Simulation summary

Rb4HCl3 (space group P4/mmm) was studied in PBEsol+D3, where its calculated band gap equals 3.24 eV.
Within r2SCAN+rVV10, NaLiMn3O6 (space group C2) is found to have a calculated band gap of 0.64 eV.
orthorhombic TaAlLa2O7 (space group Cmmm) was studied in hybrid DFT (HSE06), where its calculated band gap equals 1.92 eV.
Within DFT (PBE), monoclinic In2GeSiO7 (space group Cm) is found to have a calculated band gap of 2.56 eV.
Within DFT (PBE), monoclinic NbTaAsP (space group Cm) (-1.2% uniaxial strain along [010]) is found to have a calculated band gap of 0.00 eV.
tetragonal CdCs2F2Cl2 (space group P4/mmm) was studied in DFT (r2SCAN), where its calculated band gap equals 4.07 eV.
CoNiSi2 (space group P4mm) (on the lattice of PtNiSi2) was studied in DFT (PBE), where its calculated band gap equals 0.00 eV.
Within DFT (r2SCAN), B2 ZnNi (on the lattice of NiMn) is found to have a calculated band gap of 0.00 eV.
Within DFT (r2SCAN), Ba3HfTi2O9 (space group Pmm2) is found to have a calculated band gap of 2.59 eV.
orthorhombic AlSc3N4 (space group Pmmm) (-0.75% biaxial strain in the (100) plane) was studied in TPSS, where its calculated band gap equals 0.33 eV.
hexagonal ZnCdS2 (space group P6_3mc) (+2% biaxial strain in the (10-10) plane) was studied in GW (G0W0 from PBE), where its calculated band gap equals 2.10 eV.
monoclinic Cr2Nb3N5 (space group C2/m) was studied in hybrid DFT (HSE06), where its calculated band gap equals 0.00 eV.
orthorhombic TiSiC2 (space group Pmm2) was studied in rev-vdW-DF2, where its calculated band gap equals 0.00 eV.
monoclinic Mo5W2 (space group C2/m) (-1.5% uniaxial strain along [001], other dimensions held) was studied in optB88-vdW, where its calculated band gap equals 0.00 eV.
rhombohedral MoTiN (space group R3m) (on the lattice of TiMoC) was studied in DFT (LDA), where its calculated band gap equals 0.00 eV.
BaTi2SnO6 (space group P4/mmm) was studied in SCAN, where its calculated band gap equals 1.77 eV.
WSe2 (space group P63/mmc) (on the lattice of WS2) was studied in hybrid DFT (HSE06), where its calculated band gap equals 1.05 eV. When unstrained WSe2 (2H, P63/mmc) is measured, the band gap is 1.2 eV (bulk, indirect).
orthorhombic AuAgLi3F5 (space group Imm2) was studied in PBE+D3(BJ), where its calculated band gap equals 0.00 eV.
Within vdW-DF, Nb2S2SeTe (space group P3m1) is found to have a calculated band gap of 0.00 eV.
Within DFT (PBE), tetragonal TiO2 (space group P4_2nm) is found to have a calculated band gap of 1.92 eV. Experimentally, TiO2 (anatase, I41/amd) has a band gap of 3.2 eV.
cubic perovskite TiBaO3 was studied in GW (G0W0 from LDA), where its calculated band gap equals 3.20 eV. In the lab, it shows a band gap of 3.41 eV (thermal gap from high-temperature equilibrium conductivity (above 600 C), conductivity minimum vs PO2).
Within optB88-vdW, cubic AuAg3Cl4 (space group P-43m) is found to have a calculated band gap of 0.86 eV.
Within DFT (LDA), a sheet of Bi5SbTe9 (+0.5% biaxial strain in its plane) is found to have a calculated band gap of 0.75 eV.
orthorhombic V3HfSi8 (space group Amm2) was studied in DFT (LDA), where its calculated band gap equals 0.00 eV.